TaBaO3 (Pm-3m), -1.5% biaxial strain in the (111) plane
functional: PET-OMAD-S (machine-learned potential)
remark: without LO-TO splitting
top optical phonon: 592 cm⁻¹

TlFe3Te3 (P6_3/m), +2.4% uniaxial strain along [0001]
functional: LDA
density of states within about 0.4 eV of the Fermi level: 0.700 states/eV per atom
spin polarisation near the Fermi level: 38.13 %
largest spin moment on one atom: 2.034 μB

WMo3S8 (Pmm2)
functional: r²SCAN+D3(BJ)
calculated band gap: 0.99 eV

Zn5Ca (P6/mmm)
functional: PBEsol
energy of formation: -0.23 eV per atom
experiment: formation enthalpy -138.1 kJ/mol (ξ)

AlAg2Ru2As (P4mm)
functional: PET-OMAD-S (machine-learned potential)
lowest optical phonon at the zone centre (negative if imaginary): 62.03 cm⁻¹

ScLaTe3 (P3m1), on the lattice of LaAlTe3
functional: B3PW91
calculated band gap: 1.83 eV

Sn4NiHo (Cmmm)
functional: PBE
volume: 23.5 Å³ per atom

1T-TaS2 (P-3m1), at 8 GPa
functional: LDA
volume: 16.1 Å³ per atom
experiment: TaS2 (Fmm2) at ambient pressure: volume 35.06 Å³/atom (diffraction)